Simulation summary

compound	symmetry	case	functional	remark	result	experimental value
Rb₃SeO₄F	I4/mcm	-	hybrid DFT (HSE06)	-	volume per atom 19.9 Å³ per atom	-
TiIr₅	F4̄3m	-	DFT-PBEsol	-	min. optical phonon freq. at Γ (imag. as negative) -126.4 cm^-1	-
MnFe₃Ni₃	R3m	-	DFT-PBEsol	doubtful	unit-cell edge length a 2.442 Å; c lattice constant 42.28 Å; calculated density 9.091 g/cm^3; mean nearest-neighbour distance 2.431 Å	-
CaTeO3	P21/c	-	HSE06+BSE	-	lowest direct exciton binding energy 0.994 eV; energy of the first bright exciton 4.042 eV; refractive index n at 589 nm with electron-hole interaction 2.062	-
orthorhombic tridymite (silicon(IV) oxide)	C222₁	+0.8% biaxial strain in the (010) plane	DSH	-	computed lowest direct bandgap 10.62 eV	unstrained SiO2 (P42/mnm): optical gap 8.75 eV (single crystal, 290 K, optical absorption threshold)
tetraiodomethane (CI₄)	C2/c	at 8 GPa	r2SCAN+D3(BJ)-ATM	-	volume per atom 27.1 Å³ per atom	-
BaSrNH	P6₃mc	-	hybrid DFT (HSE06)	-	computed lowest direct bandgap 2.577 eV; median photon energy hν for optical transitions 5.230 eV	-
Ba₂PtIrSb₂	P6̄m2	-	DFT (LDA)	-	DOS within ~0.2 eV of E_F 0.937 states/eV per atom; arithmetic mean of the Voigt and Reuss shear moduli 24.56 GPa; Hill Young's modulus E_H 66.51 GPa; C11 143.2 GPa; C12 109.2 GPa; C13 42.10 GPa	-
Pb2SnO4	I4/mmm	-	hybrid DFT (HSE06)	doubtful: two programs disagree under PBEsol	mean nearest-neighbour distance 2.148 Å; c lattice constant 12.75 Å	-
Pt₄AuNi₅	P4/mmm	-	DFT-PBEsol	-	aggregate compressional wave velocity V_P 4.742 km s⁻¹; polycrystalline shear wave velocity 2.423 km s⁻¹; Debye temperature from elastic constants 343.6 K	-
Ni3B2	P4/mbm	at 6 GPa	DFT (LDA)	-	DOS within ~0.2 eV of E_F 0.632 states/eV per atom	-
IrNiCu₃Al₅	P4mm	-	r2SCAN+rVV10	-	DOS within ~0.2 eV of E_F 0.281 states/eV per atom	-